DFT results

formula & symmetry & functional & calculated energy gap [eV] & observed \\
\hline
NaBi$_{2}$FeO$_{6}$ & #146 & HSE06 & 1.59 & - \\
YAuOTe & #129 & HSE06 & 1.40 & - \\
K$_{2}$Pd$_{3}$PtSe$_{6}$ & #166 & HSE06 & 1.71 & - \\
Cd$_{2}$ZrF$_{8}$·6H$_{2}$O & #15 & HSE06 & 6.70 & - \\
C$_{30}$H$_{24}$N$_{6}$ & #2 & r²SCAN+rVV10 & 1.96 & - \\
C$_{13}$H$_{13}$FN$_{2}$OS & #2 & HSE06 & 3.53 & - \\
LaNiPO & #129 & HSE06 & 0.00 & band gap 0 eV (a metal, no gap) \\
AgIrI$_{4}$ & #12 & HSE06 & 1.22 & - \\
K$_{2}$UPuS$_{4}$ & #10 & HSE06 & 0.57 & - \\
Hf$_{3}$TiO$_{8}$ & #121 & HSE06 & 5.16 & - \\
Mn$_{3}$P$_{2}$ & #62 & r2SCAN & 0.00 & - \\
NaOsTeO6 & P312 & HSE06 & 2.18 & - \\
SrCuScSe$_{3}$ & #11 & r2SCAN & 0.63 & - \\
AgHgNpCl6 & P312 & HSE06 & 1.51 & - \\
CuVO$_{4}$ & #74 & HSE06 & 1.88 & - \\
In$_{3}$MoO$_{7}$ & #4 & HSE06 & 1.37 & - \\
CsNiOs$_{2}$O$_{8}$ & #2 & HSE06 & 0.00 & - \\
HfSnO4 & I-4m2 & HSE06 & 4.88 & - \\
K$_{4}$YPu$_{3}$O$_{12}$ & #139 & HSE06 & 2.06 & - \\
GdMg2MnH8 & P-3m1 & HSE06 & 1.84 & - \\
Rb$_{2}$SrI$_{2}$Cl$_{2}$ & #139 & HSE06 & 4.95 & - \\
RbPaNpO$_{6}$ & #74 & HSE06 & 3.77 & - \\
MnV3O8 & C2 & HSE06 & 2.22 & - \\
LiCr3O8 & C2/m & HSE06 & 3.16 & - \\
Ca$_{2}$Au$_{7}$Ga & #115 & r2SCAN & 0.00 & - \\
Mg$_{4}$Te$_{3}$S & #25 & HSE06 & 2.65 & - \\
Ca$_{9}$Y$_{3}$Co$_{4}$O$_{24}$ & #1 & HSE06 & 1.51 & - \\
V$_{6}$GaAl & #200 & HSE06 & 0.00 & - \\
Li$_{4}$FeRuO$_{6}$ & #5 & HSE06 & 2.52 & - \\
Mg$_{8}$RuPd$_{2}$ & #71 & r2SCAN & 0.00 & - \\
Ca$_{2}$MnNbO$_{6}$ & #11 & HSE06 & 2.36 & - \\
Fr$_{2}$AgAsI$_{6}$ & #225 & HSE06 & 0.79 & - \\